With PET-OMat-S (machine-learned potential), we obtain for CdCoC2S6 [R-3] a lowest optical phonon at the zone centre (negative if imaginary) of 42.33 cm⁻¹. Calculations on trigonal CdS (cadmium monosulfide) [P3m1, trigonal] ((0001) plane strained biaxially by +1.5%) with PBEsol yield a volume of 25.2 Å³/atom. In the lab, unstrained CdS (F-43m) shows a volume of 24.81 Å³/atom (diffraction). With HSE06@PBE, we obtain for hexagonal ordered Hg$_{0.5}$Zn$_{0.5}$S [P6$_3$mc, hexagonal] ([1-100], [0001] shear strain component = +4.5%) a calculated band gap of 1.39 eV. Calculations on α-titanium [P6$_3$/mmc, hexagonal] with PBE yield an elastic constant C13 of 75.23 GPa, an elastic constant C33 of 189.5 GPa, an elastic constant C44 of 43.47 GPa, a Poisson's ratio (Hill average) of 0.320, a longitudinal speed of sound in a polycrystal of 6.129 km/s and a transverse speed of sound in a polycrystal of 3.154 km/s. In experiments on Ti (P63/mmc), the C13 is 69 GPa (α, hexagonal close-packed, single crystal, 298 K, adiabatic), the C33 is 181 GPa (hcp), the C44 is 46.7 GPa (single crystal, 300 K), the Poisson's ratio is 0.34 (>99% pure), the longitudinal speed of sound is 6130 m/s (293 K) and the transverse speed of sound is 3.19 km/s. Calculations on Ca6N2PAs [P4/mmm] with PBEsol yield a hole mass (harmonic mean over directions) of 0.208 m_e. With rigid-ion Morse (force field), we obtain for SrSnO3 [R-3] (-1% uniaxial strain along [0001]) a volume of 14.8 Å³/atom. As measured, unstrained SrSnO3 (Pnma) has a volume of 13.07 Å³/atom (diffraction). With PBEsol, we obtain for orthorhombic KLaO$_6$Zr$_2$ [Amm2, orthorhombic] (lattice parameters set to KLaTi$_2$O$_6$ values) a mean distance to the nearest neighbour of 2.069 Å and a mean distance from the Zr site to its 6 nearest neighbours of 1.974 Å. Calculations on tetragonal O$_4$TaTi [P-42$_1$m, tetragonal] ((001) plane strained biaxially by -1.5%) with r2SCAN yield a largest spin moment on one atom of 0.808 μB, an energy relative to the unstrained cell of 6.203 meV/atom and a mean in-plane stress, positive in tension of -5.662 GPa. Calculations on orthorhombic ZnSnN2 [Pna21] with HSE06 yield a calculated band gap of 1.36 eV. With r2SCAN+rVV10, we obtain for orthorhombic ordered Na$_{0.5}$Li$_{0.5}$TaO$_3$ [Pmm2, orthorhombic] a calculated band gap of 2.68 eV. With r2SCAN, we obtain for tetragonal MoO$_6$Te [P4/mbm, tetragonal] (pressure: 10 GPa) (remark: doubtful) a mean electron effective mass of 0.19 m_e. Calculations on orthorhombic ordered Ta$_{0.25}$Nb$_{0.75}$N [Imm2, orthorhombic] ((001)-plane biaxial strain: +2.4%, cell clamped out of plane) with PBEsol yield a mean distance to the nearest neighbour of 2.213 Å, a shortest distance from Nb to its first shell of neighbours of 2.217 Å and a longest distance from Nb to its first shell of neighbours of 2.244 Å. With MS2, we obtain for Ti4Nb2CN5 [P-3m1] a calculated band gap of 0.00 eV. Calculations on MnP-type FeAs [Pnma] (+1.5% biaxial strain in the (100) plane) with LAK yield a largest spin moment on one atom of 2.010 μB. When unstrained FeAs (orthorhombic MnP-type, Pnma) is measured, the ordered moment is 0.5 μB (powder, for Fe, 12 K, neutron diffraction). With HSE06, we obtain for w-BN [P63mc] a calculated smallest direct gap of 9.901 eV. When BN (hexagonal (layered), P63/mmc) is measured, the smallest direct gap is 6.42 eV (film, 300 K, photocurrent excitation spectroscopy). With PET-OMAD-S (machine-learned potential), we obtain for orthorhombic ordered In$_{0.5}$Ga$_{0.5}$Se$_{0.75}$Te$_{0.125}$S$_{0.125}$ [Amm2, orthorhombic] (+1% [010] uniaxial strain) an energy relative to the unstrained cell of 0.264 meV/atom and a uniaxial stress, positive in tension of 0.308 GPa. With MACE-MPA-0 (machine-learned potential), we obtain for monoclinic MgSiO$_3$ (magnesium metasilicate) [C2/m, monoclinic] (remark: without LO-TO splitting) a highest zone-center phonon frequency of 995 cm-1. In experiments on MgSiO3 (R-3), the highest zone-centre phonon is 802 cm⁻¹ (powder, 293 K, Raman spectroscopy). With PBEsol, we obtain for tetragonal Hf$_2$MoO$_8$Ti [P-4m2, tetragonal] a volume of 10.2 Å³/atom. Calculations on tetragonal Ni$_2$OTe [P4/mmm, tetragonal] with PBEsol (remark: not the ground state) yield a density of 7.589 g/cm³, a mean distance to the nearest neighbour of 2.397 Å, a lattice constant a of 3.451 Å, a lattice constant c of 4.795 Å and a mean distance from the Te site to its 6 nearest neighbours of 2.426 Å. With r2SCAN, we obtain for monoclinic ordered Cd$_{0.75}$Zn$_{0.25}$S$_{0.75}$Se$_{0.25}$ [Pm, monoclinic] (under uniaxial strain of +2.25% in the [010] direction, other dimensions fixed) a mean electron effective mass of 0.15 m_e. With PBE, we obtain for a sheet of Hf3Se5Te (+2.4% biaxial strain in its plane) an electron affinity of 4.82 eV. Calculations on trigonal AgAlS$_2$ (silver thioaluminate) [P3m1, trigonal] (+1% [1-100] uniaxial strain) with PBEsol (remark: doubtful) yield a mean electron effective mass of 0.37 m_e. With LDA, we obtain for orthorhombic B$_2$C$_6$Cs [Amm2, orthorhombic] (-1.6% [010] uniaxial strain) (remark: doubtful: the k-mesh, or the interpolation on it, may be too coarse) a density of states within about 0.2 eV of the Fermi level of 0.214 states/eV per atom. Calculations on a freestanding sheet of VS$_2$ (vanadium(IV) sulfide) with LDA (remark: doubtful) yield a mean in-plane Young's modulus of the sheet of 100.7 N/m.